DFT results

| formula | symmetry | case | functional | remark | result | measured |
|---|---|---|---|---|---|---|
| monoclinic Ga3SiCN3 | Pm, #6 | - | r2SCAN+D3(BJ)-ATM | without LO-TO splitting | highest-frequency Γ mode without LO–TO splitting 803 cm⁻¹ | - |
| K2SeS | P63mc | +3% biaxial strain in the (0001) plane | r2SCAN | - | relative change in the (0001) interplanar spacing -2.326 % | - |
| SrGa6 | P4/mmm | - | PBEsol | - | mean atomic volume 20.4 A^3/atom | - |
| BaAgAuTe2 | Cmme | - | HSE06 | - | mass density 7.569 g cm⁻³; mean distance to the closest neighbouring atom 2.876 Å; lattice parameter a 6.345 Å; length of lattice vector b 15.33 Å; unit-cell edge length c 6.292 Å; average Te-site bond length (first coordination sphere) 2.596 Å | - |
| W2AuPd3 | Pmm2 | +2.4% uniaxial strain along [001] | LDA | - | D(E) averaged from about 0.2 eV below to about 0.2 eV above EF 0.545 states/eV per atom | - |
| monoclinic SnVS4 | P2/m, #10 | - | HSE06+D3(BJ) | doubtful: the cell isn't fully relaxed | ΔEf -0.78 eV atom⁻¹ | - |
| rock-salt YN | Fm-3m | +3% uniaxial strain along [001] | rSCAN | - | calculated energy band gap 0.51 eV | unstrained YN (Fm-3m): band gap = 1.5 eV |
| tetragonal Rb2AgF5 | P4/mmm, #123 | - | HSE06 | without LO-TO splitting | highest-frequency Γ mode without LO–TO splitting 562 cm⁻¹ | - |
| cubic LaRh3B | Pm-3m, #221 | - | HSE06 | - | mean atomic volume 15.2 A^3/atom | volume = 15.27 Å³/atom (diffraction) |
| orthorhombic RaMg2TeS2 | Immm, #71 | using the RaMg2SeS2 cell parameters | r2SCAN | - | mean distance to the closest neighbouring atom 2.654 Å; mean Te-site bond distance (CN = 2) 2.727 Å | - |
| cubic Ta2WRu | Fm-3m, #225 | - | M06-SX | - | calculated energy band gap 0.00 eV | - |
| orthorhombic Cd2PtAg | Pmmm, #47 | - | MS-PBEl | - | D(E) averaged from about 0.2 eV below to about 0.2 eV above EF 0.320 states/eV per atom; mean magnitude of the group velocity on the Fermi surface 9.776 10⁵ m/s | - |
| orthorhombic SrHfO3 | Cmcm, #63 | using the SrPtO3 cell parameters | evGW@r2SCAN | - | calculated lowest direct bandgap 5.420 eV | SrHfO3 (Pnma): band gap = 6.1 eV (film, spectroscopic ellipsometry) |
| monoclinic Na3Li2InO4 | C2, #5 | - | r2SCAN | doubtful: the cell and its end members may not have kept one structure | enthalpy of mixing ΔH_mix from the C2/m end members Li5InO4 and Na5InO4 59.58 meV per atom | - |
| monoclinic Li2ScBiTe4 | P2/m, #10 | - | PET-MAD-S 1.6 (machine-learned potential) | - | ΔEf -0.98 eV atom⁻¹ | - |
| rhombohedral MgS | R3m, #160 | - | SevenNet-l3i5 (machine-learned potential) | - | mean atomic volume 23.1 A^3/atom | MgS (Fm-3m): volume = 17.61 Å³/atom (diffraction) |